DFT results

Compound, Symmetry, System, Method, Remark, Result, lab value
pyrite-type RuTe₂, -, "Bi_{Te}, substitution level 1/16", PBEsol, doubtful: it includes the strain energy of another functional's geometry, energy of substitution 1.30 eV, -
hexagonal LiCuS, P6₃/mmc, "(112̄0) surface, slab thickness = 3.9 Å", r2SCAN, -, EA 1.47 eV, -
rhombohedral CoNiSi₄, R3̄m, "V_{Co}⁰, 24-site supercell, all Δμ = 0 relative to the elemental phases", PET-OMat-S (machine-learned potential), -, E_form 2.97 eV, -
rhombohedral Cd₅S₂SeTe₂, R3m, "(112̄0) surface, slab thickness = 6.5 Å", LAK, -, EA 3.78 eV, -
GaN, -, "As_{N}, substitution level 1/18", PBEsol, -, calculated max. energy gap near E_F 1.185 eV; calculated energy separation between the highest filled and lowest empty states 1.185 eV, "undoped GaN (wurtzite, P63mc): band gap = 3.4 eV (at Γ)"
tetragonal SiSe₂, I4̄2d, -, PBE, -, cell volume per atom 27.4 Å^3/atom, SiSe2 (Ibam): volume = 28.28 Å³/atom (diffraction)
orthorhombic SnSi₂CGe₂, Imm2, "(100) surface, slab thickness = 7.2 Å", PBEsol, -, mean density of states in a window of roughly ±0.2 eV centred on E_F 0.276 states/eV per atom, -
rhombohedral InSe, R3m, "two-dimensional crystal, 2-layer slab", PBE+D3(BJ), -, ionization potential 5.63 eV, -
tetragonal SrPd₂As₂, I4/mmm, "(100) surface, slab thickness = 6.5 Å", r2SCAN, -, mean density of states in a window of roughly ±0.2 eV centred on E_F 0.446 states/eV per atom, -
orthorhombic CsRbSiBrI₅, Imm2, "(010) surface, slab thickness = 11.9 Å", PBEsol, -, surface energy per unit area 0.09 J m⁻², -
monoclinic HfSSe, P2₁/m, "two-dimensional crystal, layer number N = 1", r²SCAN+D3(BJ), -, EA 4.96 eV, -
ZrNbZn2, Amm2, "(010) surface, 7.9 Å film", PBE, -, mean density of states in a window of roughly ±0.2 eV centred on E_F 1.171 states/eV per atom, -
rhombohedral ScInAl₂O₆, R3, "Y_{Sc}, substitution level 1/4", r2SCAN, doubtful: it includes the strain energy of another functional's geometry, energy of substitution 0.02 eV, -
CrIBr₂, -, two-dimensional crystal, r2SCAN, doubtful: it includes the strain energy of another functional's geometry, mixing energy relative to isostructural CrI₃ and CrBr₃ sheets 6.422 meV/atom, -
monoclinic In₆PAs₅, Pm, -, SCAN, doubtful: it includes the strain energy of another functional's geometry, formation enthalpy -0.33 eV per atom, -
β-Nb₂N, -, -, PBEsol, -, mean density of states in a window of roughly ±0.2 eV centred on E_F 0.388 states/eV per atom, -
tetragonal CaNi₂P₂, I4/mmm, "V_{Ca}⁰, 25-site supercell, all Δμ = 0 relative to the elemental phases", MACE-MPA-0 (machine-learned potential), -, E_form 2.98 eV, -
tetragonal Li₃PS₄, I4̄2m, "V_{Li}⁰ (site 2 of 2), cell size N_atoms = 32", AM05, -, total spin magnetic moment of the cell 0.913 μB; maximum atom-resolved spin moment 0.065 μB, -
trigonal Mo₂Se₃Te, P3m1, "Cuᵢ⁰, 24-site supercell, all Δμ = 0 relative to the elemental phases", LDA, doubtful: it includes the strain energy of another functional's geometry, E_form 1.43 eV, -
hexagonal ZrSe₂, P6₃/mmc, "two-dimensional crystal, layer number N = 1", LDA, doubtful: it includes the strain energy of another functional's geometry, formation enthalpy -1.15 eV per atom, -
rhombohedral CsIO₃, R3m, "Iᵢ⁰, cell size N_atoms = 35", PBEsol, -, calculated max. energy gap near E_F 1.444 eV; calculated energy separation between the highest filled and lowest empty states 0.674 eV, undoped CsIO3 (R3m): band gap = 4.2 eV (powder)
tetragonal WHfO₄, P4̄2₁m, -, r2SCAN, -, mean density of states in a window of roughly ±0.4 eV centred on E_F 0.253 states/eV per atom, -
orthorhombic PtNiAl₂, Pmn2₁, "(100) surface, slab thickness = 6.2 Å", PBE, -, WF 4.68 eV, -
trigonal HfSeTe, P3m1, "two-dimensional crystal, layer number N = 1", PBE+D3(BJ), -, WF 4.71 eV, -
orthorhombic Ag₂MgGeTe₄, Ama2, -, PET-MAD-S 1.6+D3(BJ) (machine-learned potential), -, G_Hill 12.03 GPa; VRH Young's modulus 33.07 GPa; maximum zone-centre phonon frequency ω_max of the modelled cell 274.9 cm-1, -
tetragonal ZrO₂, P4₂/nmc, "(100) surface, slab thickness = 9.0 Å", revPBE, -, EA 2.06 eV, ZrO2 (phase not stated): electron affinity = 2.5 eV
Ni2O3, R-3c, -, r2SCAN, -, net spin moment 0.40 μB/atom, -
β-Sn3N4, P63/m, "(0001) surface, 3.4 Å film", PBEsol, -, EA 4.90 eV, -
TiW2, P-3m1, -, PBE, -, mean density of states in a window of roughly ±0.2 eV centred on E_F 1.055 states/eV per atom; ⟨v_F⟩ 3.819 10⁵ m/s, -
MnCrIr6Si8, R3, -, PBEsol, -, formation enthalpy -0.55 eV per atom, -
MoVSSe3, P3m1, "P substituting for Se (site 1 of 3), under -1% of biaxial strain in the (0001) plane, 16.7% P", PBE+D3(BJ), -, mean density of states in a window of roughly ±0.4 eV centred on E_F 0.234 states/eV per atom; spin polarization P close to the Fermi level -18.65 %; total spin magnetic moment of the cell 0.679 μB; maximum atom-resolved spin moment 0.611 μB, -
greenockite (CdS), -, "(112̄0) surface, slab thickness = 6.2 Å", PET-OMat-S+D3(BJ) (machine-learned potential), -, surface energy per unit area 0.54 J m⁻², -